[r2SCAN] RbNbO2Cl2 [Amm2, No. 38]: mean atomic volume = 22.0 A^3/atom
[r2SCAN] CsAu3 [I4122]: mean atomic volume = 39.4 A^3/atom
[r2SCAN] Li2HgO2 [I4/mmm, No. 139]: mean atomic volume = 11.6 A^3/atom
[HSE06] Pb2TeO5 [C2/c]: mean atomic volume = 14.9 A^3/atom [measured: volume = 14.66 Å³/atom (diffraction)]
[HSE06+D3] GaPSe3 [R-3, No. 148]: mean atomic volume = 24.9 A^3/atom
[r2SCAN+rVV10] Sc2PBr2 [P-3m1]: mean atomic volume = 23.2 A^3/atom
[HSE06] SrSnTeO6 [P312]: mean atomic volume = 14.6 A^3/atom
[rev-vdW-DF2] BiMgI2 [R-3m, No. 166]: mean atomic volume = 36.1 A^3/atom
[r2SCAN] YHfSb [I4/mmm, No. 139]: mean atomic volume = 25.0 A^3/atom
[PBEsol] Zr2PdN [Cmcm]: mean atomic volume = 15.1 A^3/atom
[r2SCAN] Sc2Ru12P7 [P-6]: mean atomic volume = 13.8 A^3/atom
[r2SCAN] ReP3 [Pnma, No. 62]: mean atomic volume = 15.5 A^3/atom
[r2SCAN] Li2MgSi [F-43m, No. 216]: mean atomic volume = 16.1 A^3/atom
[r2SCAN+rVV10] La3Ir2C2I2 [Immm, No. 71]: mean atomic volume = 24.6 A^3/atom
[r2SCAN] MgPdSb [P63mc, No. 186]: mean atomic volume = 20.7 A^3/atom
[r2SCAN] Sr2PdTiO6 [R-3, No. 148]: mean atomic volume = 12.5 A^3/atom